Calculated properties

A nanosheet of Mo2SeTe3 (Cm, no. 8) (layer number N = 1) was studied in HSE06 hybrid DFT (remark: doubtful), where its electron affinity equals 3.88 eV. AcOH(10-10) (R-3m, no. 166) (6.0 Å slab) was studied in BEEF-vdW (remark: doubtful: it includes the strain energy of another functional's geometry), where its surface energy γ equals 1.07 J/m2. Within HSE06 hybrid DFT, LiCu2TaSeS3 (Cm, no. 8) (remark: doubtful) is found to have a harmonic average of the effective mass of holes over crystal directions of 0.853 m₀. Within PBEsol+DMFT, VNiGa(110) (I4mm, no. 107) (7.5 Å slab) is found to have a largest screened d-shell local moment in the paramagnetic phase of 0.868 μB, an instantaneous d-shell moment (maximum over sites) of 2.133 μB and a quasi-particle mass in units of the bare band mass of 1.605. Within DFT-LDA, Sr-site Bi in BaSr2Sc2O6 (I4/mmm, no. 139) (on 1 of 6 sublattice sites) (remark: doubtful) is found to have a net magnetic moment of the simulation cell (spin only) of 0.124 μB and a maximum local spin moment of 0.012 μB. Te-site Sb in Hg3STe2 (C2, no. 5) (on 1 of 8 sublattice sites) was studied in rev-vdW-DF2, where its calculated widest gap in the density of states around EF equals 0.514 eV and its calculated HOMO-LUMO gap equals 0.000 eV. Within PBEsol+SOC, MnCuIn2 (P4/mmm, no. 123) is found to have an average DOS within approximately ±0.4 eV of the Fermi level of 0.448 states/eV per atom, a maximum local spin moment of 3.018 μB, a highest atom-resolved orbital moment mL in absolute value of 0.018 μB and an energy relative to the composition-weighted average of MnIn and CuIn in their P4/mmm forms of -33.03 meV per atom. Within PET-OMat-S+D3(BJ) (machine-learned potential), Ga4NAs2Sb (I-42m, no. 121) is found to have a GH of 45.35 GPa, a Hill-averaged Young's modulus of 114.0 GPa, a second-order elastic constant C11 of 123.5 GPa, a second-order elastic constant C12 of 55.30 GPa, a second-order elastic constant C13 of 58.80 GPa and a second-order elastic constant C33 of 111.9 GPa. PtAu3(11-20) (R-3m, no. 166) (5.7 Å slab) was studied in PET-OMat-S (machine-learned potential), where its surface energy γ equals 1.17 J/m2. A neutral In monovacancy in Ca5InSi2 (Fmmm, no. 69) (supercell size: 32 atoms) was studied in HSE06 hybrid DFT, where its average DOS within approximately ±0.4 eV of the Fermi level equals 0.401 states/eV per atom. Within r2SCAN meta-GGA, a neutral Li interstitial in K2ZnO2 (Ibam) (30-atom cell, from the pure elements) is found to have an E_form of 1.54 eV. Within rev-vdW-DF2, W3SeS4Te (Cm, no. 8) is found to have a volume per atom of 19.9 Å3/atom. Mg6SeS5 (Pm, no. 6) was studied in PET-OMAD-S+D3(BJ) (machine-learned potential), where its GH equals 14.84 GPa, its Hill-averaged Young's modulus equals 41.00 GPa, its highest Gamma-point phonon wavenumber of the calculated cell equals 372.1 cm^-1, its energy relative to the composition-weighted average of MgSe and MgS in their R3m forms equals 3.930 meV per atom, its ν_VRH equals 0.381 and its polycrystalline longitudinal sound velocity equals 5.700 km s⁻¹. O-site Cl (next to 1 Bi) in La6BiO12 (R-3, no. 148) (on 1 of 24 sublattice sites) was studied in SevenNet-l3i5 (machine-learned potential), where its substitutional energy equals 0.12 eV. Sr6TiMnSn2O14 (Amm2, no. 38) was studied in HSE06 hybrid DFT, where its average electron effective mass equals 0.47 m₀. Y-site Hf in Y2RuNi (P4/mmm, no. 123) (on 1 of 16 sublattice sites) was studied in AM05, where its average DOS within approximately ±0.4 eV of the Fermi level equals 0.508 states/eV per atom. Ni-site Fe in wolframite-type NiMoO4 (on 1 of 4 sublattice sites) was studied in HISS (remark: not the ground state; doubtful), where its calculated widest gap in the density of states around EF equals 1.806 eV. Experiment gives undoped NiMoO4 (P2/c) a band gap of 1.7 eV (polycrystal, 295 K, optical reflectance edge). In-site Ag (11-fold site) in CaPtIn5 (P4/mmm, no. 123) (on 1 of 20 sublattice sites) was studied in HSE06 hybrid DFT, where its average DOS within approximately ±0.4 eV of the Fermi level equals 0.281 states/eV per atom. Within DFT (PBEsol), a neutral Y interstitial in YCoBN (P4/nmm, no. 129) (32-atom supercell, elemental reference states) is found to have an E_form of 8.58 eV. Al-site Zn (site 2 of 5) in In3Al5N6P2 (P3m1, no. 156) (on 1 of 15 sublattice sites) was studied in r2SCAN+SOC, where its average DOS within approximately ±0.4 eV of the Fermi level equals 0.067 states/eV per atom. RbCuO (I4/mmm, no. 139) was studied in r2SCAN meta-GGA, where its unit cell dimension a equals 9.474 Å and its c equals 5.824 Å. Measurements on it find a = 9.541, c = 5.812 Å (diffraction). Within OFR2, S-site Te (site 1 of 2) in Sc4S3 (Cmmm, no. 65) (on 1 of 12 sublattice sites) is found to have an average DOS within approximately ±0.4 eV of the Fermi level of 0.586 states/eV per atom. Within DFT (PBEsol), WCoPt2 (I4/mmm, no. 139) (remark: without LO-TO splitting) is found to have a highest Γ-point phonon frequency of 209 cm^-1. Within r2SCAN meta-GGA, Zr2VC (P6_3/mmc, no. 194) is found to have a magnetic moment of 0.37 μB/atom.